First-principles data

KBaHgSb in No. 129 by DFT (PBEsol) (remark: doubtful) → extinction coefficient at 589 nm 3.360
skippenite (Bi2Se2Te), uniaxial strain ε = +1.2% along [0001] by HSEsol → theoretical E_g^dir 1.337 eV, optical transition energy (median) 2.838 eV [experimental value: unstrained Bi2Se2Te (alloy, R-3m): band gap 0.25 eV (ARPES at 10-80 K)]
SnPt3Se8 in C2/m by r2SCAN+D3(BJ) → atomic volume 23 Å^3/atom
AsSb2Se4 in R-3m by DFT-LDA (remark: doubtful: it includes the strain energy of another functional's geometry) → heat of formation -0.2 eV per atom
C5H5ClISb in No. 11 by HLE16 (remark: doubtful) → m_e* 1.43 m_e
PtSn2Ta2S10 in No. 164 by r2SCAN+D3(BJ) → average DOS within approximately ±0.4 eV of the Fermi level 0.235 states/eV per atom
MgMn3SeSTe2 in No. 8 by hybrid DFT (HSE06) → average Mn-site bond length (4 nearest neighbors) 2.664 Å
PtPdSi2 in Pmc21 by LAK → heat of formation -0.5 eV per atom
Sc2GeSe in No. 63, keeping the Sc2SiSe lattice by DFT (PBEsol) → average DOS within approximately ±0.2 eV of the Fermi level 0.439 states/eV per atom
anti-CdI2-type Ti2O in P-3m1 by LDA (VWN) → average DOS within approximately ±0.2 eV of the Fermi level 0.359 states/eV per atom, mean Fermi speed 3.826 10⁵ m/s
TiC in No. 194 by DFT (r2SCAN) → ρ_calc 4.620 g/cm³, ⟨d_NN⟩ 2.211 Å, unit-cell parameter a 3.043 Å, lattice parameter c 5.366 Å, minimum distance from Ti to any other atom 2.211 Å [experimental value: a = 3.06 Å (hexagonal martensite, deformation-induced martensite); TiC (cubic, Fm-3m): density 4.9 g/cm³]
C4H20B4Cl2P2O6 in No. 2 by r2SCAN+D3(BJ) → atomic volume 10 Å^3/atom
Ca3V2O8 in No. 12 by mBJ → theoretical bandgap 4.3 eV [experimental value: Ca3V2O8 (R3c): optical gap 3.5 eV (fundamental absorption boundary, optical absorption)]
gamma-CsPbI3 in No. 62 by hybrid DFT (HSE06) → theoretical bandgap 3.2 eV
orthorhombic-I ZrO2 in Pbca, +1.5% shear strain between [010] and [001] by TPSSh → theoretical bandgap 4.8 eV [experimental value: unstrained ZrO2 (phase not stated): band gap 5.8 eV]
Zr3PtNiZnAl3 in No. 174 by DFT (PBEsol) → average DOS within approximately ±0.2 eV of the Fermi level 0.425 states/eV per atom, G_VRH 71.75 GPa, Young's modulus (Voigt–Reuss–Hill average) 184.4 GPa, C11 224.2 GPa, C12 89.37 GPa, C13 117.1 GPa